Calculated properties

Q: What does EAM (force field) give for NiAg₆ (I4/mmm, no. 139)?
A: The Voigt–Reuss–Hill shear modulus is 33.13 GPa, the Young's modulus (Voigt–Reuss–Hill average) is 90.14 GPa, the Hill-averaged Poisson ratio is 0.360, the speed of sound (longitudinal, polycrystalline) is 3.857 km s⁻¹, the polycrystalline shear wave velocity is 1.802 km s⁻¹ and the elastic-constant Debye temperature T_D is 237.7 K.

Q: What does PBEsol give for HgCd₂SSe₂ (Imm2, no. 44)?
A: The Voigt–Reuss–Hill shear modulus is 15.35 GPa, the Young's modulus (Voigt–Reuss–Hill average) is 42.11 GPa, the Hill-averaged Poisson ratio is 0.371, the speed of sound (longitudinal, polycrystalline) is 3.460 km s⁻¹, the polycrystalline shear wave velocity is 1.565 km s⁻¹ and the elastic-constant Debye temperature T_D is 174.8 K.

Q: What does PET-MAD-S 1.6 (machine-learned potential) give for InGa₅AsP₅ (P3m1, no. 156)?
A: The Voigt–Reuss–Hill shear modulus is 43.39 GPa, the Young's modulus (Voigt–Reuss–Hill average) is 108.7 GPa, the elastic stiffness c11 is 136.8 GPa, the elastic stiffness c12 is 44.02 GPa, the elastic stiffness c13 is 34.49 GPa and the elastic stiffness c33 is 157.8 GPa.

Q: What does PET-OMat-S (machine-learned potential) give for Ta₄AlGa (Cmmm, no. 65)?
A: The Voigt–Reuss–Hill shear modulus is 79.94 GPa, the Young's modulus (Voigt–Reuss–Hill average) is 207.1 GPa, the Hill-averaged Poisson ratio is 0.295, the speed of sound (longitudinal, polycrystalline) is 4.599 km s⁻¹, the polycrystalline shear wave velocity is 2.478 km s⁻¹ and the elastic-constant Debye temperature T_D is 317.6 K.

Q: What does MACE-MPA-0 (machine-learned potential) give for LaRuSnSi (P2₁/m, no. 11)?
A: The Voigt–Reuss–Hill shear modulus is 38.83 GPa, the Young's modulus (Voigt–Reuss–Hill average) is 101.8 GPa, the Hill-averaged Poisson ratio is 0.312, the speed of sound (longitudinal, polycrystalline) is 4.396 km s⁻¹, the polycrystalline shear wave velocity is 2.300 km s⁻¹ and the elastic-constant Debye temperature T_D is 273.9 K.

Q: What does PET-OMAD-S+D3(BJ) (machine-learned potential) give for ScInSe₃ (R3m, no. 160)?
A: The Voigt–Reuss–Hill shear modulus is 19.26 GPa, the Young's modulus (Voigt–Reuss–Hill average) is 50.88 GPa, the elastic stiffness c11 is 78.21 GPa, the elastic stiffness c12 is 33.69 GPa, the elastic stiffness c13 is 30.70 GPa and the elastic stiffness c33 is 80.16 GPa.

Q: What does PET-OMat-S (machine-learned potential) give for Sc₅Co₄Sn (P4/mmm, no. 123)?
A: The Voigt–Reuss–Hill shear modulus is 45.11 GPa, the Young's modulus (Voigt–Reuss–Hill average) is 116.8 GPa, the elastic stiffness c11 is 172.4 GPa, the elastic stiffness c12 is 48.73 GPa, the elastic stiffness c13 is 64.22 GPa and the elastic stiffness c33 is 152.4 GPa.

Q: What does rev-vdW-DF2 give for SnZrBr₆ (C2/m, no. 12)?
A: The Voigt–Reuss–Hill shear modulus is 9.48 GPa, the Young's modulus (Voigt–Reuss–Hill average) is 24.27 GPa and the Hill-averaged Poisson ratio is 0.280.

Task: estimate the PBEsol result for CaPbGe₂O₆ (Fm3̄m, no. 225).
Answer: Voigt–Reuss–Hill shear modulus 119.4 GPa, Young's modulus (Voigt–Reuss–Hill average) 295.0 GPa, elastic stiffness c11 310.8 GPa, elastic stiffness c12 123.8 GPa, elastic stiffness c44 140.6 GPa and Hill-averaged Poisson ratio 0.236

Q: What does PBEsol give for FrKMnF₅ (Pmmm, no. 47)?
A: The Voigt–Reuss–Hill shear modulus is 9.24 GPa, the Young's modulus (Voigt–Reuss–Hill average) is 24.48 GPa, the highest Γ-point phonon frequency of the simulation cell is 561.1 cm⁻¹, the largest on-site spin moment is 3.280 Bohr magnetons, the Hill-averaged Poisson ratio is 0.325 and the speed of sound (longitudinal, polycrystalline) is 2.854 km s⁻¹.

Q: What does MACE-MPA-0 (machine-learned potential) give for Sn5GeC4 (Cm)?
A: The Voigt–Reuss–Hill shear modulus is 33.67 GPa, the Young's modulus (Voigt–Reuss–Hill average) is 90.61 GPa, the Hill-averaged Poisson ratio is 0.346, the empirically predicted hardness H_V is 5.084 GPa, the speed of sound (longitudinal, polycrystalline) is 4.649 km s⁻¹ and the polycrystalline shear wave velocity is 2.258 km s⁻¹.

Task: estimate the PET-MAD-S 1.6+D3(BJ) (machine-learned potential) result for YAuSnS₃ (Cmcm, no. 63).
Answer: Voigt–Reuss–Hill shear modulus 20.75 GPa, Young's modulus (Voigt–Reuss–Hill average) 54.89 GPa, Hill-averaged Poisson ratio 0.323, speed of sound (longitudinal, polycrystalline) 3.689 km s⁻¹, polycrystalline shear wave velocity 1.887 km s⁻¹ and elastic-constant Debye temperature T_D 218.8 K

Q: What does PET-OMAD-S (machine-learned potential) give for Ge₉Si (I4̄, no. 82)?
A: The Voigt–Reuss–Hill shear modulus is 40.79 GPa, the Young's modulus (Voigt–Reuss–Hill average) is 101.6 GPa, the elastic stiffness c11 is 113.6 GPa, the elastic stiffness c12 is 39.40 GPa, the elastic stiffness c13 is 47.04 GPa and the elastic stiffness c33 is 105.8 GPa.

Q: What does SevenNet-l3i5 (machine-learned potential) give for B₄P₃Sb (Amm2, no. 38)?
A: The Voigt–Reuss–Hill shear modulus is 93.39 GPa, the Young's modulus (Voigt–Reuss–Hill average) is 240.2 GPa, the Hill-averaged Poisson ratio is 0.286, the empirically predicted hardness H_V is 14.10 GPa, the speed of sound (longitudinal, polycrystalline) is 8.752 km s⁻¹ and the polycrystalline shear wave velocity is 4.791 km s⁻¹.

Task: estimate the MACE-MPA-0 (machine-learned potential) result for DyInSe2 (R-3m).
Answer: Voigt–Reuss–Hill shear modulus 21.50 GPa, Young's modulus (Voigt–Reuss–Hill average) 52.72 GPa, elastic stiffness c11 64.99 GPa, elastic stiffness c12 13.02 GPa, elastic stiffness c13 17.40 GPa and elastic stiffness c33 62.81 GPa

Task: estimate the EAM (force field) result for Ta₂Mo₉ (C2/m, no. 12).
Answer: Voigt–Reuss–Hill shear modulus 111.3 GPa, Young's modulus (Voigt–Reuss–Hill average) 290.7 GPa, Hill-averaged Poisson ratio 0.306, speed of sound (longitudinal, polycrystalline) 5.861 km s⁻¹, polycrystalline shear wave velocity 3.100 km s⁻¹ and elastic-constant Debye temperature T_D 409.7 K

Q: What does PET-MAD-S 1.6 (machine-learned potential) give for ZrAuGa (P6̄m2, no. 187)?
A: The Voigt–Reuss–Hill shear modulus is 63.82 GPa, the Young's modulus (Voigt–Reuss–Hill average) is 165.4 GPa, the elastic stiffness c11 is 235.5 GPa, the elastic stiffness c12 is 130.6 GPa, the elastic stiffness c13 is 84.35 GPa and the elastic stiffness c33 is 175.8 GPa.

Q: What does PET-OMat-S (machine-learned potential) give for Ir₃Ni₂ (R3̄m, no. 166)?
A: The Voigt–Reuss–Hill shear modulus is 146.2 GPa, the Young's modulus (Voigt–Reuss–Hill average) is 372.0 GPa, the elastic stiffness c11 is 506.6 GPa, the elastic stiffness c12 is 172.3 GPa, the elastic stiffness c13 is 158.7 GPa and the elastic stiffness c33 is 463.0 GPa.

Q: What does PET-MAD-S 1.6 (machine-learned potential) give for PdPbF6 (R-3m)?
A: The Voigt–Reuss–Hill shear modulus is 21.49 GPa, the Young's modulus (Voigt–Reuss–Hill average) is 58.13 GPa, the elastic stiffness c11 is 79.69 GPa, the elastic stiffness c12 is 55.56 GPa, the elastic stiffness c13 is 46.20 GPa and the elastic stiffness c33 is 150.0 GPa.

Q: What does MACE-MPA-0+D3(BJ) (machine-learned potential) give for Ag₂ZnSnSe₃Te (Cm, no. 8)?
A: The Voigt–Reuss–Hill shear modulus is 10.52 GPa, the Young's modulus (Voigt–Reuss–Hill average) is 29.39 GPa, the Hill-averaged Poisson ratio is 0.397, the speed of sound (longitudinal, polycrystalline) is 3.257 km s⁻¹, the polycrystalline shear wave velocity is 1.344 km s⁻¹ and the elastic-constant Debye temperature T_D is 150.5 K.

Q: What does PET-MAD-S 1.6 (machine-learned potential) give for V₅CuC₂ (Immm, no. 71)?
A: The Voigt–Reuss–Hill shear modulus is 87.64 GPa, the Young's modulus (Voigt–Reuss–Hill average) is 230.1 GPa, the Hill-averaged Poisson ratio is 0.313, the speed of sound (longitudinal, polycrystalline) is 7.074 km s⁻¹, the polycrystalline shear wave velocity is 3.692 km s⁻¹ and the elastic-constant Debye temperature T_D is 552.1 K.

Task: estimate the MACE-MPA-0 (machine-learned potential) result for TaCoAg₂Al₄ (P4/mmm, no. 123).
Answer: Voigt–Reuss–Hill shear modulus 39.53 GPa, Young's modulus (Voigt–Reuss–Hill average) 107.8 GPa, elastic stiffness c11 180.7 GPa, elastic stiffness c12 133.6 GPa, elastic stiffness c13 100.9 GPa and elastic stiffness c33 165.4 GPa

Q: What does r2SCAN+D3(BJ) give for 1T-zirconium disulfide (P3̄m1, no. 164)?
A: The Voigt–Reuss–Hill shear modulus is 26.15 GPa, the Young's modulus (Voigt–Reuss–Hill average) is 63.92 GPa, the elastic stiffness c11 is 143.7 GPa, the elastic stiffness c12 is 28.43 GPa and the elastic stiffness c13 is 8.63 GPa.

Task: estimate the PET-OMAD-S (machine-learned potential) result for Nb₄Al₃ (I4/mmm, no. 139).
Answer: Voigt–Reuss–Hill shear modulus 40.76 GPa, Young's modulus (Voigt–Reuss–Hill average) 110.6 GPa, elastic stiffness c11 162.0 GPa, elastic stiffness c12 135.2 GPa, elastic stiffness c13 86.13 GPa and elastic stiffness c33 222.9 GPa

Q: What does MACE-MPA-0 (machine-learned potential) give for Na2ThSb2 (P-3m1)?
A: The Voigt–Reuss–Hill shear modulus is 19.38 GPa, the Young's modulus (Voigt–Reuss–Hill average) is 50.23 GPa, the elastic stiffness c11 is 68.47 GPa, the elastic stiffness c12 is 28.87 GPa, the elastic stiffness c13 is 29.14 GPa and the elastic stiffness c33 is 59.11 GPa.

Q: What does PET-MAD-S 1.6 (machine-learned potential) give for Cs2Li2HfS4 (C222)?
A: The Voigt–Reuss–Hill shear modulus is 12.44 GPa, the Young's modulus (Voigt–Reuss–Hill average) is 30.96 GPa, the Hill-averaged Poisson ratio is 0.244, the speed of sound (longitudinal, polycrystalline) is 3.120 km s⁻¹, the polycrystalline shear wave velocity is 1.815 km s⁻¹ and the elastic-constant Debye temperature T_D is 195.9 K.

Q: What does HISS give for PtCo₃Al₄ (Im3̄m, no. 229) (remark: doubtful)?
A: The Voigt–Reuss–Hill shear modulus is 91.67 GPa, the Young's modulus (Voigt–Reuss–Hill average) is 231.2 GPa, the elastic stiffness c11 is 245.2 GPa, the elastic stiffness c12 is 119.5 GPa, the elastic stiffness c44 is 118.0 GPa and the Hill-averaged Poisson ratio is 0.261.

Task: estimate the MACE-MPA-0 (machine-learned potential) result for GdZnSi (P6̄m2, no. 187).
Answer: Voigt–Reuss–Hill shear modulus 60.74 GPa, Young's modulus (Voigt–Reuss–Hill average) 147.9 GPa, elastic stiffness c11 195.2 GPa, elastic stiffness c12 53.96 GPa, elastic stiffness c13 48.46 GPa and elastic stiffness c33 116.5 GPa

Q: What does GFN1-xTB (tight binding) give for diamond-cubic Ge (Fd-3m)?
A: The Voigt–Reuss–Hill shear modulus is 33.27 GPa, the Young's modulus (Voigt–Reuss–Hill average) is 86.06 GPa, the elastic stiffness c11 is 104.4 GPa, the elastic stiffness c12 is 51.96 GPa, the elastic stiffness c44 is 39.01 GPa and the Hill-averaged Poisson ratio is 0.293.
In experiments on it, the shear modulus is 54.8 GPa, the Young's modulus is 130 GPa, the C11 is 124 GPa (diamond, 298 K, ultrasound), the C12 is 48.3 GPa (single crystal, 300 K), the C44 is 66.799 GPa (diamond, single crystal, 298 K) and the Poisson's ratio is 0.28.

Q: What does PET-OMat-S (machine-learned potential) give for Ag₂SbGaTe₄ (C2, no. 5)?
A: The Voigt–Reuss–Hill shear modulus is 6.04 GPa, the Young's modulus (Voigt–Reuss–Hill average) is 17.17 GPa, the Hill-averaged Poisson ratio is 0.422, the speed of sound (longitudinal, polycrystalline) is 2.861 km s⁻¹, the polycrystalline shear wave velocity is 1.052 km s⁻¹ and the elastic-constant Debye temperature T_D is 108.8 K.

Q: What does PBEsol give for NaGdSe₂ (R3̄m, no. 166)?
A: The Voigt–Reuss–Hill shear modulus is 25.03 GPa, the Young's modulus (Voigt–Reuss–Hill average) is 62.07 GPa, the elastic stiffness c11 is 87.67 GPa, the elastic stiffness c12 is 23.63 GPa, the elastic stiffness c13 is 22.58 GPa and the elastic stiffness c33 is 54.18 GPa.

Task: estimate the Stillinger-Weber (force field) result for Zn₂Cd₂S₂SeTe (Ama2, no. 40).
Answer: Voigt–Reuss–Hill shear modulus 33.24 GPa, Young's modulus (Voigt–Reuss–Hill average) 85.70 GPa, highest Γ-point phonon frequency of the simulation cell 417.6 cm⁻¹, ΔE relative to the C2 configuration 10.57 meV atom⁻¹, Hill-averaged Poisson ratio 0.289 and speed of sound (longitudinal, polycrystalline) 4.653 km s⁻¹